Calculated properties

r²SCAN gives CdCrSi4O10 (P4/ncc) an isotropic shear modulus μ (Hill approximation) of 34.62 GPa, a Young's modulus (Voigt–Reuss–Hill average) of 94.76 GPa, an elastic stiffness coefficient c$_{11}$ of 226.7 GPa, an elastic stiffness coefficient c$_{12}$ of 108.6 GPa, an elastic stiffness coefficient c$_{13}$ of 76.01 GPa and an elastic stiffness coefficient c$_{33}$ of 147.2 GPa.
SevenNet-0 (machine-learned potential) gives CoAgSn$_{6}$ (R$\bar{3}$, rhombohedral) an isotropic shear modulus μ (Hill approximation) of 7.80 GPa, a Young's modulus (Voigt–Reuss–Hill average) of 22.44 GPa, an elastic stiffness coefficient c$_{11}$ of 77.64 GPa, an elastic stiffness coefficient c$_{12}$ of 58.96 GPa, an elastic stiffness coefficient c$_{13}$ of 52.33 GPa and an elastic stiffness coefficient c$_{33}$ of 69.09 GPa.
PET-OMat-S (machine-learned potential) predicts that PtIr$_{2}$NiGe$_{4}$ (Pm, monoclinic) has an isotropic shear modulus μ (Hill approximation) of 63.05 GPa, a Young's modulus (Voigt–Reuss–Hill average) of 165.6 GPa, a Hill-averaged Poisson ratio of 0.313, an aggregate compressional wave velocity V$_{P}$ of 4.355 km s⁻¹, a S-wave velocity of the polycrystalline material of 2.271 km s⁻¹ and a Debye temperature from elastic constants of 301.7 K.
SevenNet-l3i5 (machine-learned potential) gives EuAgTeF (P4/nmm, tetragonal) an isotropic shear modulus μ (Hill approximation) of 17.42 GPa, a Young's modulus (Voigt–Reuss–Hill average) of 46.21 GPa, an elastic stiffness coefficient c$_{11}$ of 78.32 GPa, an elastic stiffness coefficient c$_{12}$ of 31.40 GPa, an elastic stiffness coefficient c$_{13}$ of 33.81 GPa and an elastic stiffness coefficient c$_{33}$ of 51.77 GPa.
SevenNet-0 (machine-learned potential) gives Ta$_{3}$Cr$_{7}$FeAl (P3m1, trigonal) an isotropic shear modulus μ (Hill approximation) of 30.66 GPa, a Young's modulus (Voigt–Reuss–Hill average) of 88.05 GPa, an elastic stiffness coefficient c$_{11}$ of 270.7 GPa, an elastic stiffness coefficient c$_{12}$ of 213.2 GPa, an elastic stiffness coefficient c$_{13}$ of 201.8 GPa and an elastic stiffness coefficient c$_{33}$ of 278.5 GPa.
PBEsol predicts that InAgSe2 (P-421m) has an isotropic shear modulus μ (Hill approximation) of 13.45 GPa, a Young's modulus (Voigt–Reuss–Hill average) of 37.30 GPa, an elastic stiffness coefficient c$_{11}$ of 71.12 GPa, an elastic stiffness coefficient c$_{12}$ of 49.56 GPa, an elastic stiffness coefficient c$_{13}$ of 42.26 GPa and an elastic stiffness coefficient c$_{33}$ of 84.82 GPa.
PET-OMat-S (machine-learned potential) gives ScNi$_{2}$Zn (P4/mmm, tetragonal) an isotropic shear modulus μ (Hill approximation) of 48.12 GPa, a Young's modulus (Voigt–Reuss–Hill average) of 127.6 GPa, an elastic stiffness coefficient c$_{11}$ of 150.8 GPa, an elastic stiffness coefficient c$_{12}$ of 119.7 GPa, an elastic stiffness coefficient c$_{13}$ of 88.53 GPa and an elastic stiffness coefficient c$_{33}$ of 206.0 GPa.
SevenNet-0 (machine-learned potential) predicts that Mg$_{2}$Zr$_{2}$Sc (I4/mmm, tetragonal) (remark: doubtful: it relaxed to a cell whose proportions differ from the given one's by over 8%) has an isotropic shear modulus μ (Hill approximation) of 10.73 GPa, a Young's modulus (Voigt–Reuss–Hill average) of 30.56 GPa, an elastic stiffness coefficient c$_{11}$ of 74.32 GPa, an elastic stiffness coefficient c$_{12}$ of 56.53 GPa, an elastic stiffness coefficient c$_{13}$ of 64.74 GPa and an elastic stiffness coefficient c$_{33}$ of 94.84 GPa.
PET-OMat-S (machine-learned potential) gives CoAg$_{2}$Al$_{2}$ (Imm2, orthorhombic) an isotropic shear modulus μ (Hill approximation) of 30.82 GPa, a Young's modulus (Voigt–Reuss–Hill average) of 83.69 GPa, a Hill-averaged Poisson ratio of 0.358, an aggregate compressional wave velocity V$_{P}$ of 4.418 km s⁻¹, a S-wave velocity of the polycrystalline material of 2.080 km s⁻¹ and a Debye temperature from elastic constants of 280.6 K.
MACE-MPA-0 (machine-learned potential) predicts that Zr$_{6}$MoCu (Pmmm, orthorhombic) has an isotropic shear modulus μ (Hill approximation) of 35.57 GPa, a Young's modulus (Voigt–Reuss–Hill average) of 95.63 GPa, a Hill-averaged Poisson ratio of 0.344, an aggregate compressional wave velocity V$_{P}$ of 4.595 km s⁻¹, a S-wave velocity of the polycrystalline material of 2.238 km s⁻¹ and a Debye temperature from elastic constants of 272.8 K.
r²SCAN gives Mg$_{2}$LaBiO$_{6}$ (R3, rhombohedral) an isotropic shear modulus μ (Hill approximation) of 63.40 GPa, a Young's modulus (Voigt–Reuss–Hill average) of 160.8 GPa, an elastic stiffness coefficient c$_{11}$ of 230.7 GPa, an elastic stiffness coefficient c$_{12}$ of 96.89 GPa and an elastic stiffness coefficient c$_{13}$ of 62.02 GPa.
SevenNet-0 (machine-learned potential) predicts that Ag$_{7}$Cd (Fm$\bar{3}$m, cubic) (on the lattice of Ag7In) has an isotropic shear modulus μ (Hill approximation) of 14.69 GPa, a Young's modulus (Voigt–Reuss–Hill average) of 41.60 GPa, an elastic stiffness coefficient c$_{11}$ of 95.49 GPa, an elastic stiffness coefficient c$_{12}$ of 76.50 GPa, an elastic stiffness coefficient c$_{44}$ of 19.67 GPa and a Hill-averaged Poisson ratio of 0.416.
MACE-MPA-0 (machine-learned potential) gives B$_{4}$N$_{2}$PAs (Cm, monoclinic) an isotropic shear modulus μ (Hill approximation) of 94.16 GPa, a Young's modulus (Voigt–Reuss–Hill average) of 243.8 GPa, a Hill-averaged Poisson ratio of 0.294, an empirically estimated Vickers hardness of 14.22 GPa, an aggregate compressional wave velocity V$_{P}$ of 9.130 km s⁻¹ and a S-wave velocity of the polycrystalline material of 4.928 km s⁻¹.
PET-OMat-S (machine-learned potential) gives Sc$_{2}$Ti$_{2}$WAl$_{3}$ (I$\bar{4}$m2, tetragonal) an isotropic shear modulus μ (Hill approximation) of 42.90 GPa, a Young's modulus (Voigt–Reuss–Hill average) of 113.4 GPa, an elastic stiffness coefficient c$_{11}$ of 199.2 GPa, an elastic stiffness coefficient c$_{12}$ of 27.57 GPa, an elastic stiffness coefficient c$_{13}$ of 93.34 GPa and an elastic stiffness coefficient c$_{33}$ of 126.7 GPa.
MACE-MPA-0 (machine-learned potential) predicts that Co$_{2}$PdPt$_{4}$ (I4mm, tetragonal) has an isotropic shear modulus μ (Hill approximation) of 83.08 GPa, a Young's modulus (Voigt–Reuss–Hill average) of 222.9 GPa, an elastic stiffness coefficient c$_{11}$ of 389.6 GPa, an elastic stiffness coefficient c$_{12}$ of 125.8 GPa, an elastic stiffness coefficient c$_{13}$ of 194.6 GPa and an elastic stiffness coefficient c$_{33}$ of 304.6 GPa.
PET-OMat-S (machine-learned potential) predicts that Co$_{3}$Pt$_{2}$Ni$_{3}$ (R3m, rhombohedral) has an isotropic shear modulus μ (Hill approximation) of 98.37 GPa, a Young's modulus (Voigt–Reuss–Hill average) of 255.4 GPa, an elastic stiffness coefficient c$_{11}$ of 383.6 GPa, an elastic stiffness coefficient c$_{12}$ of 150.5 GPa, an elastic stiffness coefficient c$_{13}$ of 117.5 GPa and an elastic stiffness coefficient c$_{33}$ of 361.6 GPa.
PET-MAD-S 1.6 (machine-learned potential) predicts that Ag$_{3}$AuCd$_{2}$Ge$_{2}$S$_{4}$Se$_{4}$ (C2, monoclinic) has an isotropic shear modulus μ (Hill approximation) of 13.00 GPa, a Young's modulus (Voigt–Reuss–Hill average) of 35.47 GPa, a Hill-averaged Poisson ratio of 0.364, an aggregate compressional wave velocity V$_{P}$ of 3.295 km s⁻¹, a S-wave velocity of the polycrystalline material of 1.524 km s⁻¹ and a Debye temperature from elastic constants of 175.4 K.
BEEF-vdW predicts that Cr3In (Pm-3n) (remark: doubtful: the cell is unstable against strain in DFT) has an isotropic shear modulus μ (Hill approximation) of 51.31 GPa, a Young's modulus (Voigt–Reuss–Hill average) of 140.9 GPa, an elastic stiffness coefficient c$_{11}$ of 256.6 GPa, an elastic stiffness coefficient c$_{12}$ of 148.5 GPa, an elastic stiffness coefficient c$_{44}$ of 49.58 GPa and a Hill-averaged Poisson ratio of 0.373.
MACE-MPA-0 (machine-learned potential) gives IrCo5Ni (Cmmm) an isotropic shear modulus μ (Hill approximation) of 111.6 GPa, a Young's modulus (Voigt–Reuss–Hill average) of 286.3 GPa, a highest phonon frequency at q = 0 for the cell used in the calculation of 221.9 cm^-1, a total energy with respect to the I4mm-ordered phase of -31.74 meV/atom, a Hill-averaged Poisson ratio of 0.283 and an aggregate compressional wave velocity V$_{P}$ of 5.727 km s⁻¹.
PBEsol predicts that ordered Rb$_{1.5}$K$_{0.5}$HgPb (Pm, monoclinic) has an isotropic shear modulus μ (Hill approximation) of 6.11 GPa, a Young's modulus (Voigt–Reuss–Hill average) of 15.74 GPa, a Hill-averaged Poisson ratio of 0.288, an aggregate compressional wave velocity V$_{P}$ of 1.900 km s⁻¹, a S-wave velocity of the polycrystalline material of 1.036 km s⁻¹ and a Debye temperature from elastic constants of 100.2 K.
SevenNet-0 (machine-learned potential) predicts that NaLaTi$_{2}$O$_{6}$ (P4/mmm, tetragonal) has an isotropic shear modulus μ (Hill approximation) of 83.52 GPa, a Young's modulus (Voigt–Reuss–Hill average) of 215.8 GPa, an elastic stiffness coefficient c$_{11}$ of 302.1 GPa, an elastic stiffness coefficient c$_{12}$ of 94.47 GPa, an elastic stiffness coefficient c$_{13}$ of 117.6 GPa and an elastic stiffness coefficient c$_{33}$ of 295.0 GPa.
PET-OMat-S (machine-learned potential) gives AuCu$_{5}$P (P4/mmm, tetragonal) an isotropic shear modulus μ (Hill approximation) of 31.90 GPa, a Young's modulus (Voigt–Reuss–Hill average) of 88.25 GPa, an elastic stiffness coefficient c$_{11}$ of 166.1 GPa, an elastic stiffness coefficient c$_{12}$ of 97.78 GPa, an elastic stiffness coefficient c$_{13}$ of 110.9 GPa and an elastic stiffness coefficient c$_{33}$ of 162.0 GPa.
SevenNet-l3i5 (machine-learned potential) predicts that SrAuO2 (P4/mmm) has an isotropic shear modulus μ (Hill approximation) of 42.76 GPa, a Young's modulus (Voigt–Reuss–Hill average) of 112.6 GPa, an elastic stiffness coefficient c$_{11}$ of 269.6 GPa, an elastic stiffness coefficient c$_{12}$ of 122.9 GPa, an elastic stiffness coefficient c$_{13}$ of 34.72 GPa and an elastic stiffness coefficient c$_{33}$ of 116.6 GPa.
Stillinger-Weber (force field) predicts that CdHg3STe3 (Pmm2) has an isotropic shear modulus μ (Hill approximation) of 17.36 GPa, a Young's modulus (Voigt–Reuss–Hill average) of 46.28 GPa, a Hill-averaged Poisson ratio of 0.333, an aggregate compressional wave velocity V$_{P}$ of 3.043 km s⁻¹, a S-wave velocity of the polycrystalline material of 1.523 km s⁻¹ and a Debye temperature from elastic constants of 161.4 K.
MACE-MPA-0 (machine-learned potential) predicts that SrCuMg$_{2}$F$_{8}$ (Cmmm, orthorhombic) has an isotropic shear modulus μ (Hill approximation) of 29.72 GPa, a Young's modulus (Voigt–Reuss–Hill average) of 77.40 GPa, a Hill-averaged Poisson ratio of 0.302, an aggregate compressional wave velocity V$_{P}$ of 5.443 km s⁻¹, a S-wave velocity of the polycrystalline material of 2.897 km s⁻¹ and a Debye temperature from elastic constants of 402.3 K.
PET-OMat-S (machine-learned potential) gives Hf$_{5}$MnCo$_{4}$ (P4/mmm, tetragonal) an isotropic shear modulus μ (Hill approximation) of 64.71 GPa, a Young's modulus (Voigt–Reuss–Hill average) of 169.3 GPa, an elastic stiffness coefficient c$_{11}$ of 256.8 GPa, an elastic stiffness coefficient c$_{12}$ of 101.1 GPa, an elastic stiffness coefficient c$_{13}$ of 94.70 GPa and an elastic stiffness coefficient c$_{33}$ of 233.0 GPa.
PET-OMat-S (machine-learned potential) gives RuAl$_{2}$ (Fddd, orthorhombic) an isotropic shear modulus μ (Hill approximation) of 91.73 GPa, a Young's modulus (Voigt–Reuss–Hill average) of 232.0 GPa, a Hill-averaged Poisson ratio of 0.264, an aggregate compressional wave velocity V$_{P}$ of 6.856 km s⁻¹, a S-wave velocity of the polycrystalline material of 3.881 km s⁻¹ and a Debye temperature from elastic constants of 532.0 K. Experiment gives RuAl2 (Fddd) a Debye temperature of 520 K (orthorhombic TiSi2 type, ceramic, from elastic constants, ultrasonic pulse echo).
Stillinger-Weber (force field) gives ordered Cd$_{0.25}$Hg$_{0.25}$Zn$_{0.5}$Te (Pm, monoclinic) an isotropic shear modulus μ (Hill approximation) of 18.71 GPa, a Young's modulus (Voigt–Reuss–Hill average) of 49.70 GPa, a Hill-averaged Poisson ratio of 0.328, an aggregate compressional wave velocity V$_{P}$ of 3.382 km s⁻¹, a S-wave velocity of the polycrystalline material of 1.710 km s⁻¹ and a Debye temperature from elastic constants of 181.8 K.
PET-MAD-S 1.6+D3(BJ) (machine-learned potential) gives ordered InTe$_{0.5}$Se$_{0.5}$ (P6$_{3}$mc, hexagonal) an isotropic shear modulus μ (Hill approximation) of 13.91 GPa, a Young's modulus (Voigt–Reuss–Hill average) of 35.49 GPa, an elastic stiffness coefficient c$_{11}$ of 60.98 GPa, an elastic stiffness coefficient c$_{12}$ of 20.01 GPa, an elastic stiffness coefficient c$_{13}$ of 11.77 GPa and an elastic stiffness coefficient c$_{33}$ of 37.77 GPa.
PBEsol gives TiMn$_{4}$Mo (F$\bar{4}$3m, cubic) an isotropic shear modulus μ (Hill approximation) of 86.59 GPa, a Young's modulus (Voigt–Reuss–Hill average) of 234.7 GPa, an elastic stiffness coefficient c$_{11}$ of 346.3 GPa, an elastic stiffness coefficient c$_{12}$ of 231.7 GPa, an elastic stiffness coefficient c$_{44}$ of 114.2 GPa and a Hill-averaged Poisson ratio of 0.355.
MACE-MPA-0 (machine-learned potential) predicts that Mo$_{2}$Co$_{3}$Si$_{4}$ (Imm2, orthorhombic) has an isotropic shear modulus μ (Hill approximation) of 76.96 GPa, a Young's modulus (Voigt–Reuss–Hill average) of 204.7 GPa, a Hill-averaged Poisson ratio of 0.330, an aggregate compressional wave velocity V$_{P}$ of 6.920 km s⁻¹, a S-wave velocity of the polycrystalline material of 3.484 km s⁻¹ and a Debye temperature from elastic constants of 482.6 K.
MACE-MPA-0 (machine-learned potential) gives Ag2CoSiTe4 (I-42m) an isotropic shear modulus μ (Hill approximation) of 13.46 GPa, a Young's modulus (Voigt–Reuss–Hill average) of 36.35 GPa, an elastic stiffness coefficient c$_{11}$ of 50.63 GPa, an elastic stiffness coefficient c$_{12}$ of 33.14 GPa, an elastic stiffness coefficient c$_{13}$ of 35.46 GPa and an elastic stiffness coefficient c$_{33}$ of 56.54 GPa.